Calculated properties

[PET-OMAD-S (machine-learned potential)] Al₂ZnW in No. 119: V/N = 14 Å^3/atom
[GGA-PBEsol] Ba5Hf4O13 in I4/mmm, -2% uniaxial strain along [001]: V/N = 15 Å^3/atom
[GGA-PBEsol] In₄Pt₃Pd in No. 229: V/N = 17 Å^3/atom
[PET-OMat-S (machine-learned potential)] SnFeNbLi in No. 216: V/N = 15 Å^3/atom
[r²SCAN] Ta2O5 in I4/mmm: V/N = 14 Å^3/atom; vs expt.: Ta2O5 (Pmmm): volume 12.73 Å³/atom (diffraction)
[rVV10] C₁₀H₁₈Br₂N₄S₂Sn in No. 2, under 6 GPa pressure: V/N = 9 Å^3/atom; vs expt.: C10H18Br2N4S2Sn (P-1) at ambient pressure: volume 11.75 Å³/atom (293 K, diffraction)
[vdW-DF-cx] Pd₄Ti₃ in No. 139: V/N = 15 Å^3/atom
[GGA-PBEsol] Hf5Te4 in I4/m, +0.5% biaxial strain in the (001) plane: V/N = 24 Å^3/atom
[SevenNet-l3i5 (machine-learned potential)] ordered W₀.₅Mo₀.₅O₃ in No. 123: V/N = 14 Å^3/atom
[GGA-PBEsol] Zn₂Cd₅Se₇ in No. 160: V/N = 27 Å^3/atom
[GGA-PBEsol] GeSn₃TeSe₃ in No. 74, 50% unlike-species pairs, Imma ordering: V/N = 26 Å^3/atom
[r2SCAN+D3(BJ)] Se in No. 15 (remark: doubtful: it relaxed to a cell whose proportions differ from the given one's by over 8%): V/N = 30 Å^3/atom; vs expt.: Se (P21/c): volume 28.47 Å³/atom (173 K, diffraction)
[SevenNet-0 (machine-learned potential)] PbSe2 in Pbcn (remark: doubtful): V/N = 31 Å^3/atom
[PET-OMat-S (machine-learned potential)] BiInNi₂ in No. 99: V/N = 18 Å^3/atom
[GGA-PBEsol] TaYGe in No. 139: V/N = 20 Å^3/atom
[BLYP] Sc₂Ba₂P₂O in No. 139: V/N = 28 Å^3/atom
[GGA-PBEsol] TaEuS₄ in No. 15: V/N = 22 Å^3/atom
[GFN1-xTB (tight binding)] fcc Ir, (110) plane strained biaxially by +3%: V/N = 16 Å^3/atom; vs expt.: unstrained Ir (Fm-3m): volume 14.15 Å³/atom (diffraction)
[GGA-PBEsol] Al₅Ni₂AgCo₂ in No. 38: V/N = 12 Å^3/atom
[r²SCAN] Mg₃BeS₂Se₂ in No. 160, (101̄0) plane strained biaxially by -0.75%: V/N = 22 Å^3/atom
[rev-vdW-DF2] SbSeBr in No. 156, 25% unlike-species pairs, P3m1 ordering: V/N = 29 Å^3/atom
[LDA] Xe in Im-3m, at 1.5 GPa: V/N = 44 Å^3/atom
[GGA-PBEsol] Zn₂Lu₃Y₃N₂ in No. 166: V/N = 20 Å^3/atom
[r2SCAN-L] CuNb in No. 123: V/N = 15 Å^3/atom